Computed values

According to HSE06, Sr9P5N12 (C2/m) has a formation energy from the elements of -1.01 eV atom⁻¹. According to r²SCAN, Na3VOS3 (Cmc2_1, No. 36) has a volume per atom of 21.0 A^3/atom. When it is measured, the volume is 21.18 Å³/atom (diffraction). According to r2SCAN (on a learned potential's structures, which DFT didn't relax again where its forces were small, with any size correction from that potential's own relaxations), Li2SiS3 (Cmc2_1, No. 36) (ion: Li, by: vacancy, directions: 1) has a Li vacancy migration barrier of 0.22 eV. According to r2SCAN+rVV10, SrSn2Cl6 (Amm2) has a formation energy from the elements of -1.78 eV atom⁻¹. According to spin-polarised G0W0@r2SCAN, CrAsO4 (I4_1md, No. 109) (start: r²SCAN) has a r²SCAN-based G₀W₀ offset of the lowest unoccupied d level above the conduction band edge of 1.45 eV. According to r2SCAN+rVV10, Rb2ScInCl6 (Fm-3m, No. 225) has a density of 2.84 g/cc, an energy relative to the most stable decomposition products of 72 meV atom⁻¹ and a cohesive energy Ec of 3.76 eV atom⁻¹. At the r²SCAN level, Ag3P2O7 (Cmm2) shows a maximum local magnetic moment of 0.31 Bohr magnetons, a Js of 0.00 T and a FM stabilisation energy against the most favourable competing order of -25 meV per magnetic atom. According to r²SCAN, YScCo2Ge4 (P2_1/m, No. 11) has a volume per atom of 17.0 A^3/atom. At the r²SCAN level, LaAuSn (P6_3mc, No. 186) shows a density of 9.19 g/cc, an energy relative to the most stable decomposition products of 16 meV atom⁻¹, a cohesive energy Ec of 4.48 eV atom⁻¹ and an electronic DOS g(EF) of 0.08 per eV per atom. At the r2SCAN+rVV10 level, CsRuBrF5 (P2_1/m, No. 11) shows a calculated VBM–CBM gap of 0.88 eV. According to r2SCAN+rVV10, (ClOF3)2(Cl2) (P-1, No. 2) has a formation energy from the elements of -0.50 eV atom⁻¹. At the r²SCAN level, FeRuZnSi (I-4m2, No. 119) shows a formation energy from the elements of -0.18 eV atom⁻¹. At the r2SCAN+rVV10 level, CsCu2I2Br (Cmcm) shows a formation energy from the elements of -0.78 eV atom⁻¹. At the HSE06 level, NaHf2AsS3 (P-1, No. 2) shows a calculated VBM–CBM gap of 1.25 eV. At the PBE level, pseudobrookite Fe2TiO5 shows a formation energy from the elements of -1.90 eV atom⁻¹. Experimentally, it has a formation enthalpy of -1753.5 kJ/mol (pseudobrookite, 298 K). At the r2SCAN+D4 level, BiAsBr5Cl (P-1, No. 2) shows a volume per atom of 33.8 A^3/atom.